First-principles data

Calculations on TaWRh4Ni2 [P1] with PET-OMat-S (machine-learned potential) yield a V/N of 13.8 Å³ per atom.
With GGA-PBEsol, we obtain for ScNb<sub>4</sub> intermetallic [C2/m] a V/N of 18.2 Å³ per atom.
With PET-MAD-S 1.6 (machine-learned potential), we obtain for CuSbTe2 [Amm2] a V/N of 25.4 Å³ per atom.
With GGA-PBEsol, we obtain for Mn<sub>2</sub>Mo<sub>2</sub>Cr<sub>3</sub>Ru intermetallic [Pmmm] (remark: doubtful) a V/N of 12.7 Å³ per atom.
Calculations on MgGeSi2N4 [I-4] with PET-OMat-S (machine-learned potential) yield a V/N of 11.7 Å³ per atom.
Calculations on ScInGaNiO6 [R3] with GGA-PBEsol yield a V/N of 10.7 Å³ per atom.
Calculations on P<sub>4</sub>S<sub>3</sub>Se<sub>2</sub> [C2/c] with r2SCAN+D3(BJ) yield a V/N of 23.5 Å³ per atom.
With TM, we obtain for Zr<sub>2</sub>HgSn intermetallic [P4/mmm] a V/N of 21.2 Å³ per atom.
With PBEsol0, we obtain for Na<sub>2</sub>AgF<sub>3</sub> (sodium silver fluoride) [P-3m1] a V/N of 12.8 Å³ per atom.
Calculations on MnCo<sub>2</sub>B<sub>4</sub> (manganese cobalt boride) [Immm] (UUDD spin arrangement) with GGA-PBEsol yield a V/N of 7.5 Å³ per atom.
With HSE06+D3, we obtain for dimorphite (As4S3) [Pnma] (-1% biaxial strain in the (001) plane) (remark: doubtful: the cell may not be fully relaxed) a V/N of 28.4 Å³ per atom. When unstrained As4S3 (Pnma) is measured, the volume is 26.28 Å³/atom (diffraction).
With r2SCAN+SOC, we obtain for Sr<sub>2</sub>PtAuGa<sub>12</sub> intermetallic [I4/mmm] a V/N of 19.7 Å³ per atom.
With PET-OMat-S (machine-learned potential), we obtain for Zr<sub>4</sub>CrN<sub>5</sub> (zirconium chromium nitride) [R-3m] (+2.4% [0001] uniaxial strain) a V/N of 11.5 Å³ per atom.
Calculations on Mg2CuGaSe4 [I-4] with r²SCAN yield a V/N of 24.0 Å³ per atom.
With GGA-PBEsol, we obtain for Zr2CoNi [Amm2] a V/N of 15.9 Å³ per atom.
With r²SCAN, we obtain for SrRuFeO<sub>6</sub> (strontium ruthenium iron oxide) [P-31c] (biaxially strained by -4.5% in the (0001) plane) a V/N of 12.5 Å³ per atom.
Calculations on ScV<sub>2</sub>Ga<sub>4</sub> intermetallic [I4/mmm] with MACE-MPA-0 (machine-learned potential) yield a V/N of 15.5 Å³ per atom.
With HSE, we obtain for Sc<sub>4</sub>PtAuAg<sub>6</sub> intermetallic [I4mm] a V/N of 18.5 Å³ per atom.
With GGA-PBEsol, we obtain for TiMn [P4/nmm] a V/N of 13.3 Å³ per atom.
With MS-B86bl, we obtain for Ta<sub>3</sub>Pd intermetallic [Pm-3n] a V/N of 17.0 Å³ per atom.
Calculations on Nb<sub>2</sub>CoAl<sub>3</sub> intermetallic [Cmmm] with MACE-MPA-0 (machine-learned potential) yield a V/N of 15.4 Å³ per atom.
With PET-MAD-S 1.6 (machine-learned potential), we obtain for K2Li4Ac2BiSb3 [Cm] a V/N of 30.8 Å³ per atom.
Calculations on Fe<sub>4</sub>PdAl<sub>5</sub> intermetallic [P4/mmm] with GGA-PBEsol yield a V/N of 12.0 Å³ per atom.
With PET-OMat-S (machine-learned potential), we obtain for Ni<sub>2</sub>CuPb intermetallic [Pmmn] a V/N of 14.3 Å³ per atom.
Calculations on NaAuC<sub>2</sub> (sodium gold carbide) [P4/mmm] with HSE yield a V/N of 18.7 Å³ per atom.
With PET-OMat-S (machine-learned potential), we obtain for Fe3Ni5 [R-3m] (-1.6% biaxial strain in the (0001) plane) a V/N of 10.8 Å³ per atom.
Calculations on Zr<sub>4</sub>Cu<sub>3</sub> intermetallic [I4/mmm] with PET-OMAD-S (machine-learned potential) yield a V/N of 17.7 Å³ per atom.
Calculations on Zr<sub>3</sub>TiNb<sub>2</sub>Ge<sub>4</sub> (zirconium titanium niobium germanide) [Amm2] with HSE yield a V/N of 17.8 Å³ per atom.
With r²SCAN, we obtain for BaLa<sub>2</sub>FeS<sub>5</sub> (barium lanthanum iron sulfide) [I4/mcm] (↑↓↑↓ spin stacking of (101) planes) a V/N of 24.2 Å³ per atom.
With PET-MAD-S 1.6+D3(BJ) (machine-learned potential), we obtain for Ga<sub>2</sub>In<sub>4</sub>Se<sub>3</sub>Te<sub>3</sub> [P3m1] (biaxially strained by -2.4% in the (0001) plane) a V/N of 29.6 Å³ per atom.
With r2SCAN+SOC, we obtain for NaUO<sub>4</sub> (sodium uranium oxide) [R-3m] (biaxially strained by +2.4% in the (0001) plane) a V/N of 13.5 Å³ per atom. Experimentally, unstrained NaUO4 (R-3m) has a volume of 13.28 Å³/atom (diffraction).
With PET-OMat-S (machine-learned potential), we obtain for KTl<sub>2</sub>TaSe<sub>4</sub> (potassium thallium tantalum selenide) [I-42m] a V/N of 33.3 Å³ per atom.